First-principles data

Task: estimate the DFT (PBEsol) result for La2Ni2SnSiAs2 [P4mm].
Answer: D(E) averaged from about 0.2 eV below to about 0.2 eV above E_F 0.616 states/eV per atom

Task: estimate the TASK result for zeta phase FeZn13.
Answer: calculated band-gap energy 0.00 eV

Q: What does r2SCAN+D3(BJ) give for Mo3S2Se4 [Cm] (+1.5% (001) biaxial strain)?
A: The longest Se–neighbour distance in the first coordination sphere is 2.535 angstrom and the relative change in the (001) interplanar spacing is -0.466 %.

Task: estimate the HSE06+D3(BJ) result for CI3F [Pnma].
Answer: calculated minimum direct energy gap 2.848 eV

Q: What does DFT (r2SCAN) give for Zr3TiO8 [P-43m] (under an applied pressure of 2.5 GPa)?
A: The cell volume per atom is 10.8 Å³/atom.

Task: estimate the SOGGA11 result for V3WGe8 [Immm].
Answer: D(E) averaged from about 0.4 eV below to about 0.4 eV above E_F 0.421 states/eV per atom

Task: estimate the HISS+SOC result for Sc3Pd2Al4 [P-6].
Answer: calculated band-gap energy 0.00 eV

Q: What does vdW-DF-cx give for Ag2MgZrSeS3 [Pm]?
A: The effective mass of electrons is 0.55 m₀.

Q: What does DFT (r2SCAN) give for Mg3Cu3P4 [P-43m] (at the lattice parameters of Mg3Cu3As4)?
A: The D(E) averaged from about 0.2 eV below to about 0.2 eV above E_F is 0.565 states/eV per atom.

Task: estimate the PBEsol+SOC result for CaCuFeGe2 [I-4m2] (+2.4% (001) biaxial strain) (remark: not the ground state).
Answer: D(E) averaged from about 0.2 eV below to about 0.2 eV above E_F 0.656 states/eV per atom, maximum local spin moment 2.120 Bohr magnetons and maximum magnitude of the site-projected orbital moment 0.074 Bohr magnetons

Task: estimate the PET-OMAD-S (machine-learned potential) result for Ag3Zn [Fm-3m] (at the lattice parameters of Li3Zn).
Answer: C11 109.5 GPa, C12 116.8 GPa and C44 50.74 GPa

Task: estimate the DFT (PBEsol) result for neodymium disulfide [P21/c].
Answer: cell volume per atom 20.5 Å³/atom
Experiment gives NdS2 (P4/nmm) a volume of 21.65 Å³/atom (diffraction).